| crystal | symmetry | case | functional | remark | result | measured |
|---|---|---|---|---|---|---|
| cubic InAs(111)A grown on hexagonal CdS(0001)B | - | - | r²SCAN+rVV10 with HSE06 band edges | - | valence band offset Ev(InAs) − Ev(CdS) 1.11 eV; conduction band offset Ec(InAs) − Ec(CdS) -0.789 eV | - |
| orthorhombic Si4Ti5 | Pnma | - | DFT (r2SCAN) | - | G-modulus 102 GPa; elastic modulus (E) 249 GPa | Si4Ti5 (P41212): Young's modulus 241 GPa (polycrystal, nanoindentation at 50 mN) |
| trigonal MgCl2(0001) covered by hexagonal Si3N4(0001) | - | - | r²SCAN+rVV10 | - | separation work 0.256 J/m^2; shortest interatomic distance across the interface 3.20 Å; interfacial dipole energy 0.538 eV | - |
| film of orthorhombic ZrPtGe(001) on rhombohedral NaYS2(0001) | - | - | r²SCAN+rVV10 with HSE06 band edges | this method failed a lab check: a barrier's change between two metals on one substrate | n-type SBH 0.601 eV; p-type SBH 2.58 eV | - |
| orthorhombic RuAs2(010) grown on cubic HfO2(111) | - | - | r²SCAN+rVV10 with HSE06 band edges | - | valence band offset Ev(RuAs2) − Ev(HfO2) 1.84 eV; conduction band offset Ec(RuAs2) − Ec(HfO2) -2.60 eV | - |
| monoclinic strontium gallate | P2_1/c | - | DFT (r2SCAN) | - | G-modulus 38 GPa; elastic modulus (E) 98 GPa | - |
| tetragonal Gd2BiO2(001) covered by cubic YNi2(100) | - | - | r²SCAN+rVV10 | - | separation work 2.33 J/m^2; shortest interatomic distance across the interface 2.43 Å; work function difference (YNi2 minus Gd2BiO2) -0.747 eV | - |
| film of cubic HfC(100) on orthorhombic AgCd2GaS4(010) | - | - | r²SCAN+rVV10 with HSE06 band edges | this method failed a lab check: a barrier's change between two metals on one substrate | n-type SBH 0.936 eV; p-type SBH 1.29 eV | - |
| β-Al0.25In0.5Ga1.25O3/β-Al1.25In0.25Ga0.5O3 heterojunction grown on β-Ga2O3(010) | - | - | a dielectric-dependent hybrid+SOC | - | conduction band offset Ec(β-Al1.25In0.25Ga0.5O3) − Ec(β-Al0.25In0.5Ga1.25O3) 1.09 eV; calculated Eg(β-Al0.25In0.5Ga1.25O3) 4.58 eV; calculated Eg(β-Al1.25In0.25Ga0.5O3) 5.92 eV | - |
| P42/nmc Zn3P2(100) on Amm2 BaTiO3(010), fit 2 | - | - | r²SCAN+rVV10 | - | separation work 1.12 J/m^2; shortest interatomic distance across the interface 1.96 Å; interfacial dipole energy 1.40 eV | - |
| film of cubic NiSi2(110) on rhombohedral LiNbO3(11-20) | - | - | r²SCAN+rVV10 with HSE06 band edges | this method failed a lab check: a barrier's change between two metals on one substrate | n-type SBH 0.577 eV; p-type SBH 4.46 eV | - |
| rhombohedral AlF3(0001) covered by tetragonal FePt(101) | - | - | r²SCAN+rVV10 | - | shortest interatomic distance across the interface 1.98 Å; interfacial dipole energy -2.49 eV | - |
| tetragonal InGaP2(112) [zincblende (110)] covered by rhombohedral MoS2(0001) | - | - | r²SCAN+rVV10 | - | separation work 0.268 J/m^2; shortest interatomic distance across the interface 3.27 Å; interfacial dipole energy 0.0714 eV | - |
| ML WSSe (Se side down) in contact with Ru(0001) | - | - | r²SCAN+rVV10 with HSE06 band edges | this method failed a lab check: a barrier's change between two contacts, against spectra | n-type SBH 0.986 eV; p-type SBH 0.944 eV | - |
| P4/nmm PrOI(001) on F-43m SiGe(110) | - | - | r²SCAN+rVV10 | - | separation work 0.185 J/m^2; shortest interatomic distance across the interface 3.77 Å; interfacial dipole energy -0.221 eV | - |
| Fm-3m Al(111) on F-43m CdSe(110) | - | - | r²SCAN+rVV10 with HSE06 band edges | this method failed a lab check: a barrier's change between two metals on one substrate | n-type SBH -0.145 eV; p-type SBH 1.53 eV | Al on CdSe: Schottky barrier for electrons 0.36 eV (n-type) |
| hexagonal WC(11-20) covered by cubic Pd16S7(110) | - | - | r²SCAN+rVV10 | - | separation work 3.87 J/m^2; shortest interatomic distance across the interface 2.03 Å; work function difference (Pd16S7 minus WC) 0.196 eV | - |
| P-31m PbSb2O6(10-11) on P63mc CdS(10-10) | - | - | r²SCAN+rVV10 with HSE06 band edges | - | valence band offset Ev(PbSb2O6) − Ev(CdS) -0.490 eV; conduction band offset Ec(PbSb2O6) − Ec(CdS) 0.533 eV | - |
| C2/m In2Ge2O7(010) on P42/nmc HfO2(001) | - | - | r²SCAN+rVV10 with HSE06 band edges | - | valence band offset Ev(In2Ge2O7) − Ev(HfO2) 0.151 eV; conduction band offset Ec(In2Ge2O7) − Ec(HfO2) -2.28 eV | - |
| tetragonal FeF2(101) grown on TiO2(100) (P4_2/mnm) | - | - | r²SCAN+rVV10 with HSE06 band edges | - | valence band offset Ev(FeF2) − Ev(TiO2) 1.28 eV; conduction band offset Ec(FeF2) − Ec(TiO2) 1.62 eV | - |
| cubic FeSi(110) grown on cubic Ag3PO4(110) | - | - | r²SCAN+rVV10 with HSE06 band edges | - | valence band offset Ev(FeSi) − Ev(Ag3PO4) 0.918 eV; conduction band offset Ec(FeSi) − Ec(Ag3PO4) 0.605 eV | - |
| cubic ThO2(110) grown on orthorhombic LiC(011) | - | - | r²SCAN+rVV10 with HSE06 band edges | - | valence band offset Ev(ThO2) − Ev(LiC) -0.164 eV; conduction band offset Ec(ThO2) − Ec(LiC) 1.22 eV | - |
| cubic Au(111) covered by orthorhombic ScGe(001) | - | - | r²SCAN+rVV10 | - | separation work 2.20 J/m^2; shortest interatomic distance across the interface 2.60 Å; work function difference (ScGe minus Au) -1.66 eV | - |
| film of orthorhombic CaAg(111) on rhombohedral Al4C3(0001) | - | - | r²SCAN+rVV10 with HSE06 band edges | this method failed a lab check: a barrier's change between two metals on one substrate | n-type SBH 0.546 eV; p-type SBH 1.60 eV | - |
| rhombohedral AlGeTe3 | R-3 | carriers: electrons | hybrid DFT (HSE06) | - | me* (HSE06, lightest direction) 0.26 m_e; maximum eigenvalue of the electron effective mass tensor at the HSE06 level 0.75 m_e; assured DOS mass md* for electrons from HSE06 0.28 m_e; electron complexity factor (HSE06) 6.8; assured electron complexity factor (HSE06) 1.5; smallest HSE06 direct gap between the first and second conduction bands near the band edge 0.12 eV | - |
| chalcopyrite Ga0.5Al0.5As | I-42d | - | hybrid DFT (HSE06) | - | calculated energy gap 2.07 eV | - |
| tetragonal InGaAs2(112) [zincblende (110)] covered by cubic MgAl2O4(110) | - | - | r²SCAN+rVV10 | - | separation work 1.14 J/m^2; shortest interatomic distance across the interface 1.94 Å; interfacial dipole energy -0.303 eV | - |
| trigonal Pd3P2S8(0001) covered by hexagonal MgB2(10-10) | - | - | r²SCAN+rVV10 | - | shortest interatomic distance across the interface 1.98 Å; interfacial dipole energy -1.26 eV | - |
| Nb/SiGe(110) stack | - | - | r²SCAN with HSE06 band edges | this method failed a lab check: a barrier's change between two contacts on one III–V crystal; this method failed a lab check: a barrier's change between two nitrides or other such compounds on Si or Ge | n-type SBH 0.732 eV; p-type SBH 0.302 eV | - |
| monoclinic Ga2O3(100) grown on tetragonal CdSnP2(100), coincidence cell 2 | - | - | r²SCAN+rVV10 with HSE06 band edges | - | valence band offset Ev(Ga2O3) − Ev(CdSnP2) -3.11 eV; conduction band offset Ec(Ga2O3) − Ec(CdSnP2) -0.142 eV | - |
| Fm-3m CdF2(110) on C2/c Y2SiO5(20-1) | - | - | r²SCAN+rVV10 with HSE06 band edges | - | valence band offset Ev(CdF2) − Ev(Y2SiO5) -2.41 eV; conduction band offset Ec(CdF2) − Ec(Y2SiO5) -3.74 eV | - |
| hexagonal K3Sb(0001) grown on cubic InP(110) | - | - | r²SCAN+rVV10 with HSE06 band edges | - | valence band offset Ev(K3Sb) − Ev(InP) 1.09 eV; conduction band offset Ec(K3Sb) − Ec(InP) 0.577 eV | - |